DFT results

## germanium diiodide in P6<sub>3</sub>/mmc, hexagonal
DFT-HSE06 results
calculated lowest direct bandgap: 2.81 eV
observed: GeI2 (P-3m1): band gap = 2.59 eV (optical measurement)

## Na<sub>7</sub>(HPO<sub>4</sub>)<sub>2</sub>(PO<sub>4</sub>) in Pmn2<sub>1</sub>, orthorhombic
DFT-HSE06 results
calculated lowest direct bandgap: 5.56 eV

## calcium stannate in R3c, rhombohedral
DFT-HSE06 results
calculated lowest direct bandgap: 4.16 eV

## yttrium oxyselenide in I4/mmm, tetragonal
DFT-r2SCAN results
calculated lowest direct bandgap: 3.08 eV

## SbS<sub>2</sub>F<sub>7</sub> in P1, triclinic
DFT-HSE06 results
calculated lowest direct bandgap: 2.31 eV

## ordered Cs<sub>0.5</sub>Rb<sub>0.25</sub>K<sub>0.25</sub>Br in R-3m, rhombohedral
r2SCAN+rVV10 results
calculated lowest direct bandgap: 4.85 eV

## ordered Hf<sub>0.5</sub>Ti<sub>0.5</sub>Cl<sub>2</sub> in P1, triclinic
DFT-HSE06 results
calculated lowest direct bandgap: 1.21 eV

## RaGaBO<sub>4</sub> in I-4, tetragonal
DFT-HSE06 results
calculated lowest direct bandgap: 5.50 eV

## NaGeBr<sub>3</sub> in Cc, monoclinic
DFT-HSE06 results
calculated lowest direct bandgap: 2.83 eV

## cadmium silicon arsenide in P-42c, tetragonal
DFT-HSE06 results
calculated lowest direct bandgap: 0.59 eV
ρ: 5.01 g/cm^3
E<sub>compound</sub> − E<sub>competing</sub> phases: 59 meV/atom
observed: CdSiAs2 (I-42d): band gap = 1.52 eV; CdSiAs2 (chalcopyrite, I-42d): density = 5.12 g/cm³ (from lattice constants)

## barium zincate in P3<sub>1</sub>21, trigonal
DFT-PBE results
calculated lowest direct bandgap: 2.38 eV

## strontium azide in I4/mcm, tetragonal
DFT-HSE06 results
calculated lowest direct bandgap: 4.21 eV

## P<sub>2</sub>SBr<sub>2</sub> in P2/c, monoclinic
DFT-HSE06 results
calculated lowest direct bandgap: 3.01 eV

## NaBi<sub>3</sub>O<sub>4</sub>Br<sub>2</sub> in Amm2, orthorhombic
DFT-HSE06 results
calculated lowest direct bandgap: 3.82 eV

## NaSnP in P6<sub>3</sub>mc, hexagonal
DFT-HSE06 results
calculated lowest direct bandgap: 1.70 eV

## BePdS<sub>2</sub> in P4<sub>2</sub>/mmc, tetragonal
DFT-HSE06 results
calculated lowest direct bandgap: 2.25 eV
ρ: 4.52 g/cm^3
E<sub>compound</sub> − E<sub>competing</sub> phases: 10 meV/atom